DFT results

We ran r2SCAN+U on orthorhombic GdMnGe2O7 (Cmme) and found that its calculated smallest direct gap is 2.27 eV and its calculated band gap with SOC is 2.11 eV. When rhombohedral HoBiS3 (R3c) is calculated with DFT-HSE06 (remark: 4f levels left out), the calculated smallest direct gap is 2.53 eV. When triclinic Cu2ZnSiTeSe3 (P1) is calculated with r2SCANh, the calculated smallest direct gap is 1.73 eV, the calculated band gap with SOC is 1.65 eV, the D_calc is 5.42 g cm⁻³ and the energy relative to competing phases is 16 meV atom⁻¹. When BaSrCeBiO6 (P-1) is calculated with DFT-HSE06, the calculated smallest direct gap is 1.71 eV. We ran DFT-HSE06 on rhombohedral LuBi3O6 (R-3) and found that its calculated smallest direct gap is 3.94 eV and its calculated band gap with SOC is 3.41 eV. When monoclinic AgBTeS (Cc) is calculated with DFT-HSE06, the calculated smallest direct gap is 1.80 eV and the calculated band gap with SOC is 1.75 eV. When orthorhombic SrCaSi (Pnma) is calculated with DFT-HSE06, the calculated smallest direct gap is 0.86 eV, the D_calc is 2.84 g cm⁻³ and the energy relative to competing phases is -19 meV atom⁻¹. We ran DFT-HSE06 on Ni2V2O7 (P21/c) and found that its calculated smallest direct gap is 3.72 eV. We ran r2SCAN+U on CdI2-type nickel dioxide and found that its calculated smallest direct gap is 1.85 eV. When orthorhombic Ag2SiTe2Se (Cmc2_1) is calculated with DFT-HSE06, the calculated smallest direct gap is 1.41 eV. We ran r2SCAN+U on Rb2V3O8 (P4bm) and found that its calculated smallest direct gap is 1.73 eV. When alpha-PbO2-type GeO2 (Pbcn) is calculated with DFT-HSE06, the calculated smallest direct gap is 3.98 eV and the calculated band gap with SOC is 3.98 eV. As measured, GeO2 (rutile, P42/mnm) has a band gap of 4.68 eV (10 K, optical absorption). When tetragonal MgCdZn2S4 (I-42m) is calculated with DFT-HSE06, the calculated smallest direct gap is 3.26 eV. When baddeleyite-type niobium oxynitride (P2_1/c) is calculated with DFT-HSE06, the calculated smallest direct gap is 2.81 eV. Measurements on NbON (P21/c) find a band gap of 2.1 eV (film). When Ga3SiCN3 (Pm) is calculated with DFT-HSE06, the calculated smallest direct gap is 3.85 eV and the calculated band gap with SOC is 3.84 eV. We ran DFT-HSE06 on rhombohedral RbLi6NbO6 (R-3m) and found that its calculated smallest direct gap is 5.64 eV, its D_calc is 3.71 g cm⁻³ and its energy relative to competing phases is 1 meV atom⁻¹. When chalcopyrite zinc silicon arsenide is calculated with DFT-HSE06, the calculated smallest direct gap is 1.79 eV, the D_calc is 4.66 g cm⁻³ and the energy relative to competing phases is -92 meV atom⁻¹. In experiments on it, the smallest direct gap is 2.13 eV (chalcopyrite, 300 K, A transition, pseudodirect material) and the density is 4.7 g/cm³ (chalcopyrite). We ran DFT-HSE06 on SrGa4O7 (C2/c) and found that its calculated smallest direct gap is 4.41 eV. When CuAlTe2 (I-42d) is calculated with r2SCANh, the calculated smallest direct gap is 2.29 eV, the calculated band gap with SOC is 2.12 eV, the D_calc is 5.25 g cm⁻³ and the energy relative to competing phases is -58 meV atom⁻¹. Experiment gives CuAlTe2 (I-42d) a band gap of 2.06 eV, a band gap of 2.06 eV (chalcopyrite, 300 K) and a density of 5.5 g/cm³ (chalcopyrite). When monoclinic AgPtO2 (P2/m) is calculated with DFT-HSE06, the calculated smallest direct gap is 1.93 eV. When rhombohedral ordered MgTe0.5Se0.5 (R3m) is calculated with DFT-HSE06, the calculated smallest direct gap is 2.61 eV, the D_calc is 3.54 g cm⁻³ and the energy relative to competing phases is 29 meV atom⁻¹. When orthorhombic lithium metasilicate (Li2SiO3) (Cmc2_1) is calculated with DFT-HSE06, the calculated smallest direct gap is 7.49 eV, the D_calc is 2.54 g cm⁻³ and the energy relative to competing phases is -38 meV atom⁻¹. Experiment gives it a density of 2.52 g/cm³. We ran DFT-HSE06 on Ga4GeAs2Te (I-42m) and found that its calculated smallest direct gap is 1.01 eV. When TmAl3C3 (P63/mmc) is calculated with DFT-HSE06 (remark: 4f levels left out), the calculated smallest direct gap is 1.93 eV. We ran DFT-HSE06 on orthorhombic Hf2TiO6 (Pbcn) and found that its calculated smallest direct gap is 5.14 eV. We ran r2SCAN+rVV10 on tetragonal AgCdGaTe3 (I-42d) and found that its calculated smallest direct gap is 0.76 eV. When trigonal Sr4Ta2O9 (P-3c1) is calculated with DFT-HSE06, the calculated smallest direct gap is 5.82 eV. When pyroxene LiGe2VO6 is calculated with DFT-HSE06, the calculated smallest direct gap is 3.32 eV and the calculated band gap with SOC is 3.32 eV. We ran DFT-HSE06 on tetragonal AlTa2O6 (P4_2/mnm) and found that its calculated smallest direct gap is 1.55 eV, its calculated band gap with SOC is 1.45 eV, its D_calc is 8.39 g cm⁻³ and its energy relative to competing phases is 43 meV atom⁻¹. When hexagonal Ba3(BO3)P (P6_3/mmc) is calculated with DFT-HSE06, the calculated smallest direct gap is 2.50 eV. We ran DFT-r2SCAN on Ca3MgTe4 (R-3m) and found that its calculated smallest direct gap is 2.85 eV. When rhombohedral Li3TmS3 (R-3) is calculated with DFT-HSE06 (remark: 4f levels left out), the calculated smallest direct gap is 4.47 eV.